First-principles data

compound, space group, system, method, remark, result, experiment
Cu2GaAlO4, Pnnm, "(001) surface, 7.3 Å film", HSEsol, -, computed E_g 2.44 eV, "bulk CuAl0.5Ga0.5O2 (alloy, R-3m): band gap = 2.84 eV (optical absorption)"
MgO (110), "Fm-3m, #225", film 22.3 angstroms in thickness, PBEsol, -, electron affinity χ 2.47 eV, MgO (Fm-3m): electron affinity = 0.85 eV
Ti2WMoSi4, "Pmm2, #25", "Pb_Ti (next to 6 Si, 2 Ti and 4 W), 1/8 substitution", AM05, -, electronic density of states near the Fermi level (within about 0.4 eV) 0.506 states/eV per atom, -
CdMgZnO3, "P1, #1", -, MACE-MPA-0 (machine-learned potential), -, compression modulus 99 GPa, -
CuO (101), "P4_2/mmc, #131", film 7.6 angstroms in thickness, PBEsol, -, surface energy γ 0.74 J/m², -
Ni4AgCuSn2, "R-3m, #166", "Ni_Cu^{×}, vs. pure elements, 32 atoms/cell", PBEsol, -, formation enthalpy 0.06 eV, -
InAlN2, "Pmc2_1, #26", -, MACE-MPA-0 (machine-learned potential), -, volume 13.0 Å³/atom, -
HfZrS4, "C2/m, #12", -, LDA, -, computed E_g 0.78 eV, -
HfGeO4, "Cmmm, #65", "Ga_Ge, ε_biaxial = -0.8%, strain plane (010) in the ordered-cell basis, doping level 1/4", MACE-MPA-0 (machine-learned potential), -, substitution energy E_sub 0.61 eV, -
Ba2TiPbO6, "P4mm, #99", -, PBE, -, m_e* 0.49 m_0, -
HfZr3O8 (010), "Immm, #71", film 10.4 angstroms in thickness, r2SCAN, -, electron affinity χ 4.15 eV, -
ZrSeTe, "P3m1, #156", "sheet, 5-layer", WC, -, electronic density of states near the Fermi level (within about 0.2 eV) 0.261 states/eV per atom, -
BaTe2, "I4/mcm, #140", "V_Ba^{×}, Ba-rich case, periodic cell with 24 atoms", PBE+D4, doubtful: it includes the strain energy of another functional's geometry, formation enthalpy 4.20 eV, -
Ge4Te3Se, -, "Sb substituting for Te (site 2 of 2) in a sheet, 8.33% Sb", PBE, doubtful, net spin magnetic moment per cell 0.941 Bohr magnetons, -
2H-SiC (10-10), -, "hydrogen-terminated film, 13.3 Å thick", PET-OMAD-S (machine-learned potential), -, surface formation energy with respect to the bulk and H2 molecules -0.029 J/m², -
TiSi3O8, "Cmmm, #65", -, HSE06, -, computed maximum bandgap in the neighbourhood of the Fermi energy 3.620 eV; computed gap between the highest occupied and lowest unoccupied levels 3.620 eV, -
VSnO4, Cmmm, -, LDA, -, electronic density of states near the Fermi level (within about 0.4 eV) 0.391 states/eV per atom; spin polarization P close to the Fermi level 95.92 %; largest on-site spin moment 0.983 Bohr magnetons, -
InGaAsBi, "R3m, #160", -, PET-OMAD-S (machine-learned potential), -, volume 29.8 Å³/atom, -
HfZrTiN3, "P3m1, #156", "C_i^{×}, 24-site supercell", PBEsol, -, electronic density of states near the Fermi level (within about 0.4 eV) 0.296 states/eV per atom, -
BaPb (010), "Cmcm, #63", film 12.9 angstroms in thickness, PBE, -, electronic density of states near the Fermi level (within about 0.2 eV) 0.370 states/eV per atom, -
Sb2S3, C2/m, "sheet, 2 layers", HSE03, -, VBM depth below vacuum 6.20 eV, -
In3GaAlSb5, "Cm, #8", "Pb_In (site 1 of 3), 1/9 substitution", PBEsol+D3(BJ), -, computed gap between the highest occupied and lowest unoccupied levels 0.000 eV, -
Ag2LiCl2Br (11-20), "P3m1, #156", film 7.7 angstroms in thickness, PBEsol, -, ⟨d_NN⟩ 2.435 Å; film thickness (nucleus to nucleus) 7.735 Å; minimum atomic pair distance r_min 2.267 Å, -
AlVRe2, "F-43m, #216", -, WC, doubtful: it includes the strain energy of another functional's geometry, mixing enthalpy with respect to Fm-3m AlRe3 and Fm-3m AlV3 -95.99 meV/atom, -